| crystal | space group | system | experimental value | functional | remark | calculated optical band gap [eV] |
|---|---|---|---|---|---|---|
| Cs2SnI6 | Fm-3m | on the r2SCAN+rVV10 structure | - | r2SCAN+rVV10 with independent particles and HSE06's gap, where absorption reaches 1 per μm | - | 1.26 |
| AlO8Te2V | No. 14 | structure relaxed with r2SCAN+rVV10 | band gap 2.9 eV (UV-vis diffuse reflectance) | r2SCAN+rVV10 with independent particles and HSE06's gap, where absorption reaches 1 per μm | - | 3.96 |
| Cl5Pb2Rb | No. 14 | structure relaxed with r2SCAN+rVV10 | band gap 4.83 eV (monoclinic) | r2SCAN+rVV10 with independent particles and HSE06's gap, where absorption reaches 1 per μm | by direct transitions alone, 0.21 eV above the indirect gap | 4.79 |
| Br2LaS2Sb | No. 14 | structure relaxed with r2SCAN+rVV10 | - | G0W0 and the Bethe-Salpeter equation, for the lowest exciton, which may be dark or indirect | - | 3.12 |
| chalcopyrite AgInSe2 | I-42d | on the r2SCAN+rVV10 structure | band gap 1.24 eV (chalcopyrite, direct) | r2SCAN with spin-orbit coupling, by independent particles and with the shift to HSE06's gap, where absorption reaches 1 per μm | - | 1.00 |
| zinc antimonate | No. 136 | with r2SCAN cell and atomic positions | band gap 3.38 eV (tri-rutile, single crystal, optical absorption) | G0W0 and the Wannier-Mott model, for the lowest exciton, which may be dark or indirect | with the binding by the Wannier–Mott model | 3.08 |
| pyrite-type osmium ditelluride | - | single point on the HSE06 geometry | - | r2SCAN with independent particles and HSE06's gap, where absorption reaches 1 per μm | by direct transitions alone, 0.22 eV above the indirect gap | 0.78 |
| CaTa2O6 | Pnma | on the r2SCAN structure | CaTa2O6 (phase not stated): band gap 4.0 eV | r2SCAN with independent particles and HSE06's gap, where absorption reaches 1 per μm | - | 5.30 |
| B10Ba2O17 | No. 2 | with r2SCAN cell and atomic positions | - | r2SCAN with independent particles and HSE06's gap, where absorption reaches 1 per μm | by direct transitions alone, 0.28 eV above the indirect gap | 7.91 |
| RbSb | No. 19 | structure relaxed with r2SCAN+rVV10 | band gap 0.88 eV | G0W0 and the Wannier-Mott model, for the lowest exciton, which may be dark or indirect | with the binding by the Wannier–Mott model | 1.34 |
| rhombohedral zinc germanate | - | with r2SCAN cell and atomic positions | band gap 4.6 eV (willemite) | G0W0 and the Bethe-Salpeter equation, for the lowest exciton, which may be dark or indirect | - | 4.50 |
| cubic cesium lead chloride | - | structure relaxed with r2SCAN+rVV10 | - | r2SCAN+rVV10 with independent particles and HSE06's gap, where absorption reaches 1 per μm | - | 2.68 |
| defect chalcopyrite mercury thiogallate | No. 82 | with r2SCAN cell and atomic positions | band gap 2.84 eV | G0W0 and the Wannier-Mott model, for the lowest exciton, which may be dark or indirect | with the binding by the Wannier–Mott model | 2.94 |
| gallium phosphide | - | with r2SCAN cell and atomic positions | band gap 2.25 eV (zincblende, 300 K) | r2SCAN with independent particles and G0W0's gap, where absorption reaches 1 per μm | by direct transitions alone, 0.52 eV above the indirect gap | 2.93 |
| cubic perovskite barium zirconate | - | with r2SCAN cell and atomic positions | band gap 5.3 eV (cubic perovskite) | G0W0 and the Bethe-Salpeter equation, for the lowest exciton, which may be dark or indirect | estimated for the indirect exciton, with the direct one at 5.14 eV | 4.83 |
| HT-lithium cobalt oxide | - | cell and ions relaxed in r2SCAN+U | - | r2SCAN+U with independent particles and HSE06's gap, where absorption reaches 1 per μm | by direct transitions alone, 0.08 eV above the indirect gap | 4.31 |